DFT results

formula	symmetry	system	method	remark	result	expt.
Pb$_{3}$Si$_{5}$	Pmm2	-	DFT-PBEsol	-	volume 26.6 Å³/atom	-
FeCoNi	Imm2	+3% uniaxial strain along [010], other dimensions held	DFT (LDA)	doubtful	net magnetic moment 1.43 μB/atom	unstrained Fe0.333Co0.333Ni0.333 (alloy, Fm-3m): saturation moment per atom 1.702 μB (5 K, SQUID magnetometry)
AlBN$_{2}$	P$\bar{3}$m1	0.5 GPa	PBE0@PBE	-	theoretical smallest direct gap 4.190 eV	-
FeCoB	Ima2	-	DFT-PBEsol	-	longest distance from B to its first shell of neighbours 2.139 Å	-
CoV$_{2}$S$_{2}$Se$_{2}$	Cm	+1% isotropic strain within the (001) plane	DFT (LDA)	-	volume 14.7 Å³/atom	-
merenskyite (PdTe$_{2}$)	-	3 GPa	MACE-MPA-0 (machine-learned potential)	-	volume 24.1 Å³/atom	PdTe2 (P-3m1) at ambient pressure: volume 23.90 Å³/atom (113 K, diffraction)
CoNiF$_{6}$	P4$_{2}$nm	-	PBE+U	-	net magnetic moment 0.38 μB/atom	-
AgCrSSe	R3m	-	DFT-PBE	-	largest spin moment on one atom 2.966 μB	-
Rb$_{3}$K$_{3}$Ag$_{2}$O$_{2}$	P$\bar{4}$m2	-	AM05	-	volume 32.4 Å³/atom	-
MgZr$_{2}$O$_{5}$	Cmcm	-1.5% isotropic strain within the (001) plane	DFT-PBE	-	theoretical smallest direct gap 4.561 eV	-
TiZr$_{3}$O$_{8}$	P$\bar{4}$m2	-	DFT-PBE	-	theoretical band gap 2.30 eV	-
Fe$_{2}$HfTiO$_{6}$	R3	4.5 GPa	DFT (LDA)	-	lattice constant a 4.802 Å; lattice constant c 14.03 Å; density 7.714 g/cm³; mean distance to the nearest neighbour 1.920 Å; shortest distance from Hf to its first shell of neighbours 2.000 Å; longest distance from Hf to its first shell of neighbours 2.111 Å	-
γ-TiCu	P4/nmm	-	PBEsol+SOC	-	density of states within about 0.2 eV of the Fermi level 0.618 states/eV per atom	-
CaBaSn$_{2}$O$_{6}$	P4/mmm	-	DFT-PBEsol	doubtful: it includes the strain energy of another functional's geometry	formation energy -2.24 eV/atom	-
Ag$_{3}$BrI$_{2}$	P$\bar{3}$m1	-	DFT-PBE	-	lowest optical phonon at the zone centre (negative if imaginary) 12.10 cm⁻¹	-
MgZn$_{2}$O$_{3}$	Cm	-	HSE06@PBE	-	theoretical band gap 3.44 eV	MgZn2O3 (alloy, P63mc): band gap 3.99 eV (film, optical transmission)
TiSnSi2O8	Immm	on the lattice of SnGeSi2O8	DFT-PBE	-	mean distance to the nearest neighbour 1.826 Å; mean distance from the Ti site to its 6 nearest neighbours 1.955 Å	-
CrMoN$_{2}$	R$\bar{3}$m	-	DFT-PBEsol	not the ground state	density 7.902 g/cm³; mean distance to the nearest neighbour 2.070 Å; lattice constant a 2.926 Å; lattice constant c 14.96 Å; mean distance from the Cr site to its 6 nearest neighbours 2.038 Å	-
Mg$_{2}$HgZnS$_{4}$	Cm	-	MACE-MPA-0 (machine-learned potential)	-	formation energy -0.88 eV/atom	-
delta′-Ti$_{2}$N	-	ε$_{biax}$ = +3% in the (001) plane, all other strains zero	DFT-r2SCAN	-	density of states at the Fermi level 0.470 states/eV per atom; energy relative to the unstrained cell 33.97 meV/atom; mean in-plane stress, positive in tension 13.29 GPa	-
NaLiSiH$_{6}$	F$\bar{4}$3m	+0.5% strain applied along the [111] axis	DFT-PBE	-	lattice constant a 7.064 Å; density 1.207 g/cm³; mean distance to the nearest neighbour 1.740 Å; shortest distance from Li to its first shell of neighbours 1.924 Å; longest distance from Li to its first shell of neighbours 1.929 Å; mean transverse strain -0.102 %	-
TiO$_{2}$	P6$_{2}$22	-	PET-OMat-S (machine-learned potential)	-	volume 20.2 Å³/atom	TiO2 (P42/mnm): volume 10.41 Å³/atom (diffraction)
Cr$_{2}$ZrCN$_{2}$	I4mm	-	DFT-r2SCAN	-	volume 10.4 Å³/atom	-
PtPdNi2Ge4	Pm	-3.6% uniaxial strain along [010], other dimensions held	DFT-PBEsol	doubtful	energy relative to the unstrained cell 12.81 meV/atom	-